PET-OMat-S+D3(BJ) (machine-learned potential) run on ordered Ba0.5Sr0.5HfO3 [#123], (001) plane strained biaxially by +1% finished: V/N = 14.5 Å³/atom
HSE06@PBE run on Ge2SnMgO4 [P4mm], at 3 GPa finished: calculated bandgap = 2.13 eV
DFT-LDA run on W3C [#62] finished: V/N = 12.7 Å³/atom
GFN1-xTB (tight binding) run on ordered MoS1.5Se0.5, nanosheet finished: average in-plane Young's modulus of the sheet = 77.85 N/m
PET-MAD-S 1.6 (machine-learned potential) run on Ruddlesden–Popper Li2SrNb2O7 [#63], ε_[010] = -1%, uniaxial finished: V/N = 11.7 Å³/atom; vs experimental value: unstrained Li2SrNb2O7 (Cmcm): volume 11.74 Å³/atom (diffraction)
DFT (PBEsol) run on RuCoIrPtSi8 [#25], (001) plane strained biaxially by -1.2% finished: length of lattice vector a = 3.808 Å, length of lattice vector b = 5.860 Å, unit-cell edge length c = 7.790 Å, ρ = 7.374 g/cc, ⟨dNN⟩ = 2.356 Å, shortest center-to-vertex distance in the Pt coordination polyhedron = 2.478 Å
DFT (PBEsol) run on HgMnAl4Se8 [#216] (remark: not the ground state) finished: ρ = 5.338 g/cc, ⟨dNN⟩ = 2.537 Å, length of lattice vector a = 10.74 Å, mean bond length between the Mn site and its 4 nearest neighbours = 2.504 Å
MACE-MPA-0 (machine-learned potential) run on TiNbCo3Al3 [#166] finished: V/N = 13.6 Å³/atom
DFT (PBEsol) run on MgCuCl4, nanosheet finished: average DOS within approximately ±0.2 eV of the Fermi level = 0.625 states/eV per atom, spin polarization near EF = -96.96 %, max. atomic spin moment ms = 0.510 μB
HSE06@PBE run on Li2TaSbO6 [#146] finished: calculated minimum direct band gap = 5.124 eV
PBE0@PBE run on Bi5SbSeTe8, sheet, +1.5% uniaxial strain along a shortest lattice vector finished: calculated minimum direct band gap = 2.017 eV
GW (G₀W₀@PBE) run on wurtzite GaP [#186] finished: calculated minimum direct band gap = 2.158 eV; vs experimental value: GaP (P63mc): band gap 2.19 eV (nanostructure, film, 10 K, photoluminescence excitation)